DFT results

Within r²SCAN, a (001) slab of CaSnO3 (calcium tin oxide) (Cmcm, #63) (terminated by CaO over O, from the bulk band edges) is found to have an E_vac − E_VBM of 5.5 eV. As measured, CaSnO3 (Pnma) has an ionisation energy of 8.207 eV (film, 17 nm, in situ UPS).

Germanium substituting for silicon adjacent to a nitrogen vacancy in β-Si3N4 was studied in HSE, where its E(2-/-) - E_VBM equals 4.74 eV, its E_CBM - E(2-/-) equals 1.03 eV, its E(3-/2-) - E_VBM equals 4.78 eV and its E_CBM - E(3-/2-) equals 0.99 eV.

Within r²SCAN, a (110) slab of Ba2ZnF6 (barium zinc fluoride) (Cmce, #64) (terminated by F over Ba, from the bulk band edges) is found to have an E_vac − E_CBM of 0.7 eV.

A sulfur interstitial in ordered Cd0.5Zn0.5S (Pna21, #33) was studied in r²SCAN with HSE06 band edges, where its 300 K emission peak width (FWHM) for capture of a CBM electron by the +1 charge state equals 0.36 eV.

Arsenic substituting for silicon adjacent to arsenic substituting for silicon in α-quartz SiO2 (P3221, #154) was studied in HSE, where its pairing energy for Fermi level at the valence band maximum (energy released on pairing) equals -1.12 eV.

Al on Sb's site in SbPS4 (P-1) (site 2i at 0.41 0.48 0.84, in the growth that favours it most) was studied in r²SCAN+rVV10 with HSE06 band edges (remark: further charges may be stable), where its ΔH_f (E_F = E_VBM + E_g/2) equals 0.41 eV.

Hydrogen at an interstitial site in BaHfF6 (barium hafnium fluoride) (Cmme, #67) was studied in r²SCAN with HSE06 band edges, where its E(-/+) - E_VBM equals 6.21 eV and its E_CBM - E(-/+) equals 3.31 eV.

Within r²SCAN+rVV10, a random alloy of Cd0.625Ti0.375S (P63mc) (remark: The cell didn't keep the structure that is given, since its atoms moved up to 1.2 Å from their sites, so its values are those of a distorted form) is found to have a heat of mixing of 103.8 meV atom⁻¹, a regular-solution interaction parameter of 0.886 eV per shared site, a net spin magnetic moment per atom of 0.28 μB per atom, a crystal density of 4.36 g/cm^3 and a V/V_Vegard − 1 of 2.6 %.

The (10-10) surface of Pt2ZnAl2 (P-3m1) (ending in half a plane of Zn over PtAl) was studied in r²SCAN, where its WF equals 4.2 eV.

Within r²SCAN with HSE06 band edges, chromium substituting for copper in Cu2GaBS4 (I-4, #82) (site at 0 0 0, multiplicity 2, Wyckoff letter a) is found to have an E(+/2+) - E_VBM of 0.24 eV, an E_CBM - E(+/2+) of 2.84 eV, an E(0/+) - E_VBM of 1.02 eV, a donor ionization energy (0/+) of 2.06 eV, an acceptor ionization energy (-/0) of 2.38 eV and an E_CBM - E(-/0) of 0.69 eV.

Within r²SCAN, a (010) slab of LaSiP3 (P21/c, #14) (terminated by P over La, from the bulk band edges) is found to have an E_vac − E_VBM of 3.8 eV.

Within r²SCAN+rVV10 with HSE06 band edges, Cl vacancy in BaPtCl6 (C2/c) (site 8f at 0.02 0.19 0.95) is found to have a 300 K emission peak width (FWHM) for capture of a CBM electron by the +1 charge state of 0.48 eV.

The (001) surface of BaFeTeO6 (C2) (ending in half a plane of Ba over O, from the bulk band edges) was studied in r²SCAN, where its E_vac − E_CBM equals 2.4 eV.

Within r²SCAN+rVV10 with HSE06 band edges, a sulfur vacancy in Cs3Pr2PmS6 (cesium praseodymium promethium sulfide) (C2/m, #12) (Wyckoff position 4i (0.23, 0, 0.69)) (remark: further charges may be stable) is found to have a zero-phonon line energy E_ZPL for capture of a hole by the defect with charge +1 of 1.97 eV, a structural relaxation energy after a defect of charge +1 captures a hole of 0.65 eV, an average vibrational quantum for hole capture by a center of charge +1 of 21 meV, a HR factor S, lower limit (h⁺ capture, charge state +1) of 30.6, a classical energy barrier for hole capture by multiphonon emission at charge +1 of 0.68 eV and a luminescence band maximum for radiative capture of a hole by the defect with charge +1 of 1.32 eV.

A neutral beryllium vacancy in BeZnGe2As4 (I-4, #82) (Be-rich conditions) was studied in r²SCAN, where its defect formation energy (no ionic relaxation) equals 2.44 eV and its ΔM_tot equals 0.0 μB.

A (20-1) slab of Hf2TiS6 (hafnium titanium sulfide) (C2/m, #12) (terminated by 3 S over Hf2Ti, from the bulk band edges) was studied in HSE, where its E_vac − E_VBM equals 6.7 eV.

A neutral As vacancy in Ba2Zn2As2O (P63/mmc) (As-rich) was studied in r²SCAN, where its defect formation energy (no ionic relaxation) equals 3.68 eV.

Within r²SCAN+rVV10, PtAsS4 (C2/m) is found to have a monolayer thickness t (top to bottom atomic plane) of 2.79 Å, a bulk interlayer spacing of 5.71 Å and a shortest interlayer contact distance d_min of 3.55 Å.

Li2TcI6 (R-3) was studied in r²SCAN+rVV10, where its energy above the convex hull equals 0.0 meV atom⁻¹, its cohesive energy (E_coh) equals 2.81 eV/atom, its crystal density equals 5.00 g/cm^3 and its formation energy with SOC equals -0.734 eV/atom.

Lithium at an interstitial site in rock-salt SrTe (Fm-3m, #225) was studied in HSE, where its E(0/+) - E_VBM equals 2.40 eV and its donor ionization energy (0/+) equals 0.05 eV.

A (01-12) slab of BaAl2Sb2O7 (R32, #155) (terminated by SbO over O, from the bulk band edges) was studied in HSE, where its E_vac − E_VBM equals 6.6 eV.

Within r²SCAN, dilute-limit Mg incorporation in orthorhombic MnCoSi (remark: it replaces Mn) is found to have a ΔH_sol at saturation of 0.59 eV and a solute relaxation volume of 3.7 Å³ per solute atom.

Within r²SCAN with HSE06 band edges, As vacancy in ZnGaAsS (R3m) (remark: further charges may be stable) is found to have a no. of unpaired e⁻ (charge +1) of 0.00, a no. of unpaired e⁻ (charge 0) of 1, a no. of unpaired e⁻ (charge -1) of 0.00, a no. of unpaired e⁻ (charge -2) of 1 and a no. of unpaired e⁻ (charge -3) of 0.00.

Within HSE, aluminum substituting for zinc in ordered ZnTe0.5Se0.5 (P3m1, #156) (1b position, fractional coordinates 1/3, 2/3, 0.47) is found to have an E(0/+) - E_VBM of 1.48 eV and a donor ionization energy (0/+) of 0.02 eV.

Within r²SCAN+rVV10 with HSE06 band edges, a hydrogen vacancy in C6H4Ag2N8 (Pna21, #33) (4a site (0.15, 0.78, 0.26), in equilibrium with the host's decomposition products) is found to have a formation energy at the VBM for charge state +1 of 1.48 eV, a formation energy at the VBM for charge state 0 of 1.94 eV and a formation energy at the VBM for charge state -1 of 3.35 eV.

Nitrogen substituting for oxygen adjacent to yttrium substituting for aluminum in alpha-Al2O3 (R-3c, #167) was studied in PBE0, where its metastable E(+/2+) - E_VBM equals 1.46 eV.

Within r²SCAN, a (110) slab of MnN (manganese nitride) (F-43m, #216) (terminated by MnN over MnN) is found to have a WF of 4.5 eV.

A barium vacancy in ordered Ba1.5Ca0.5Si (Ibam, #72) (site at 0 0 0.25, multiplicity 4, Wyckoff letter a) was studied in r²SCAN with HSE06 band edges (remark: further charges may be stable), where its no. of unpaired e⁻ (charge -1) equals 1 and its no. of unpaired e⁻ (charge -2) equals 0.00.

A random alloy of CuAl0.25B0.75Se2 (I-42d) was studied in HSE, where its computed band-gap energy equals 2.5 eV.

Within HSE, hydrogen at an interstitial site adjacent to hydrogen at an interstitial site in rutile TiO2 (P42/mnm, #136) (remark: sensitive to the host's soft mode; shallow levels aren't counted) is found to have a highest stable charge state q_max of 2 e and a lowest stable charge state q_min of 0 e.

Within r²SCAN with HSE06 band edges, Zr on Y's site in La3YO6 (R-3) (site 3a at 0 0 0) (remark: further charges may be stable) is found to have an E(0/+) - E_VBM of 4.91 eV and a donor ionization energy (0/+) of 0.48 eV.

A (10-11) slab of SrCaCu2As2 (strontium calcium copper arsenide) (P-3m1, #164) (terminated by half a plane of Ca over Cu, from the bulk band edges) was studied in r²SCAN, where its E_vac − E_VBM equals 2.3 eV.